DFT results

formula & symmetry & case & method & volume [Å³ per atom] & measured \\
\hline
Ba2Ca3Ge & No. 166 & - & AM05 & 38.8 & - \\
stannite Cu2CdSnS4 & I-42m & - & PET-MAD-S 1.6 (machine-learned potential) & 21.2 & - \\
SrPd7 & No. 225 & - & DFT (r2SCAN) & 16.4 & - \\
Cd2InPN4 & Pmn21 & - & hybrid DFT (HSE06) & 13.3 & - \\
MoPt & Pmma & - & vdW-DF3-opt2 & 15.1 & - \\
SrCa2Ag2Zn & C2/m & - & r2SCAN+D3(BJ) & 25.6 & - \\
cubic Pt3Al & - & -1.6% biaxial strain in the (110) plane & DFT (r2SCAN) & 14.5 & - \\
FePt3 & No. 123 & - & MACE-MPA-0 (machine-learned potential) & 15.0 & FePt3 (Pm-3m): volume 14.42 Å³/atom (diffraction) \\
CaLa3Pd2Zn4 & No. 5 & - & PET-OMAD-S (machine-learned potential) & 21.9 & - \\
V6Mo3Al2Zn & Immm & - & DFT-PBEsol & 13.8 & - \\
Sc2RuIn & P4/mmm & at 1.5 GPa & DFT-PBEsol & 18.6 & Sc2RuIn (P4/mmm) at ambient pressure: volume 19.23 Å³/atom (293 K, diffraction) \\
zinc-blende GaAs & F-43m & +2.4% uniaxial strain along [111] & SG4 & 22.9 & unstrained GaAs (F-43m): volume 22.59 Å³/atom (diffraction) \\
palladium(II) selenide (PdSe) & No. 131 & at 1.5 GPa & DFT (LDA) & 20.5 & PdSe (P42/mbc) at ambient pressure: volume 19.50 Å³/atom (153 K, diffraction) \\
ordered Sn0.375Si0.125Ge0.5 & No. 8 & at 2 GPa & hybrid DFT (HSE06) & 26.1 & - \\
iron chromium sulfide (FeCr2S4) & No. 12 & - & r2SCAN-L & 13.7 & FeCr2S4 (Fd-3m): volume 17.85 Å³/atom (diffraction) \\
La4NiPt3Zn2 & No. 8 & - & PET-OMat-S (machine-learned potential) & 22.5 & - \\
zirconium monosilicide (ZrSi) & No. 221 & - & PET-OMAD-S (machine-learned potential) & 17.7 & ZrSi (Cmcm): volume 17.49 Å³/atom (diffraction) \\
BeSiBiSb & No. 9 & - & DFT (r2SCAN) & 25.9 & - \\
BaYSb & P4/nmm & - & SOGGA & 34.1 & - \\
wurtzite CdS & P63mc & +1.5% uniaxial strain along [1-100] & PET-OMat-S (machine-learned potential) & 26.3 & unstrained CdS (P63mc): volume 25.12 Å³/atom (diffraction) \\
CuGeF6 & P-1 & -0.5% biaxial strain in the (001) plane & hybrid DFT (HSE06) & 12.5 & - \\
HfTeS4 & C2/m & - & vdW-DF3-opt2 & 23.3 & - \\
Ta5W & P4/mmm & - & GAM & 17.9 & - \\
orthorhombic tridymite (SiO2) & C2221 & -3% uniaxial strain along [001] & DFT (LDA) & 14.2 & unstrained SiO2 (C2221): volume 15.08 Å³/atom (diffraction) \\